Calculated properties

## SiSn (Imm2)
PBE results
average volume per atom: 28 A^3/atom

## IMgScSe2 (I-4m2)
PET-OMAD-S+D3(BJ) (machine-learned potential) results
remark: without LO-TO splitting
highest phonon wavenumber at q = 0 (without LO–TO splitting): 319 1/cm

## Ga6NaPd (P4/mmm)
MACE-MPA-0 (machine-learned potential) results
remark: without LO-TO splitting
highest phonon wavenumber at q = 0 (without LO–TO splitting): 208 1/cm

## TaW2Mo2C5 (P3m1), at 6 GPa
WC results
density of states within about 0.2 eV of the Fermi energy: 0.281 states/eV per atom

## Mn2NbO8Ti (Cmmm)
HSEsol results
remark: not the ground state
net magnetization: 0.6 μ_B/atom

## Al5Ga3Sr2 (P2), under uniaxial strain of -2.4% in the [001] direction
PET-MAD-S 1.6 (machine-learned potential) results
energy difference ΔE with respect to the unstrained lattice: 3.728 meV atom⁻¹
uniaxial stress σ (positive in tension): -2.360 GPa

## LaRhGa3 (I4mm)
PET-OMat-S (machine-learned potential) results
remark: without LO-TO splitting
highest phonon wavenumber at q = 0 (without LO–TO splitting): 231 1/cm

## W3MoSe6Te2 (Pmm2), -2% uniaxial strain along [001]
HSE06@PBE results
computed smallest direct gap: 1.329 eV

## Ag3CuNi2Sn2 (Pm), under uniaxial strain of +2% in the [001] direction
PBEsol results
average volume per atom: 16 A^3/atom

## zinc-blende AlAs (F-43m), -1.2% uniaxial strain along [001]
GW (G0W0@PBE) results
computed band gap: 1.9 eV
measured: unstrained AlAs (zincblende, F-43m): band gap = 2.23 eV (0 K)

## α-quartz GeO2 (P3_221)
PBE results
shear modulus (VRH average): 25.14 GPa
polycrystalline Young's modulus (Hill): 62.50 GPa
C11: 60.76 GPa
C12: 24.84 GPa
C13: 25.48 GPa
measured: C11 = 68.1 GPa (single crystal, Brillouin scattering), C12 = 25.1 GPa (single crystal, Brillouin scattering), C13 = 32 GPa (single crystal, Brillouin scattering); GeO2 (amorphous): Young's modulus = 43 GPa; GeO2 (amorphous, vitreous): shear modulus = 18.9 GPa (77 K)

## ZrO2 (P42/nmc), +3.6% biaxial strain in the (001) plane
PBEsol results
average volume per atom: 12 A^3/atom
measured: unstrained ZrO2 (P42/nmc): volume = 11.13 Å³/atom (diffraction)